At the r²SCAN level, AgTe₂Se (I4/mmm, tetragonal) (-3% uniaxial strain along [001]) shows a volume of 25.6 Å³/atom.
At the PET-OMat-S (machine-learned potential) level, Fe₂Co₃Pd₃ (P4mm, tetragonal) shows a volume of 12.9 Å³/atom.
According to PBEsol, AgAuS (Fddd, orthorhombic) has a volume of 20.1 Å³/atom.
At the LDA level, SrLaCuO4 (I4mm) shows a volume of 12.5 Å³/atom.
According to GFN1-xTB (tight binding), cubic BAs (at 4 GPa) has a volume of 12.7 Å³/atom. In experiments on BAs (F-43m) at ambient pressure, the volume is 13.63 Å³/atom (diffraction).
According to PBEsol, AgCu₂Sb (F4̄3m, cubic) (at 4 GPa) has a volume of 15.6 Å³/atom.
At the PBEsol level, HfTiN (Pmn2₁, orthorhombic) (+1.2% biaxial strain in the (010) plane) shows a volume of 13.7 Å³/atom.
According to PBE, B2 HfRu has a volume of 17.1 Å³/atom. In the lab, it shows a volume of 16.90 Å³/atom (diffraction).
According to MACE-MPA-0 (machine-learned potential), GeZrO₄ (P2₁/c, monoclinic) has a volume of 11.4 Å³/atom. In the lab, GeZrO4 (I41/a) shows a volume of 10.41 Å³/atom (diffraction).
At the LAK level, WMo₆ (Fmmm, orthorhombic) (-3% biaxial strain in the (010) plane) shows a volume of 15.8 Å³/atom.
According to PBE, Na₂TaNbO₆ (R3, rhombohedral) has a volume of 12.3 Å³/atom.
At the PBE+U level, CdFeSi2O6 (C2/c) shows a volume of 12.0 Å³/atom.
According to PBE, Li2PdI6 (I4/mmm) has a volume of 36.3 Å³/atom.
According to PBEsol, InGaSb₂ (R3̄m, rhombohedral) has a volume of 25.3 Å³/atom.
At the PBE level, SiGe₅P₈ (Pm, monoclinic) shows a volume of 23.3 Å³/atom.
According to PBEsol, SnSiGe₂ (R3m, rhombohedral) (-1% biaxial strain in the (10-10) plane) has a volume of 24.5 Å³/atom.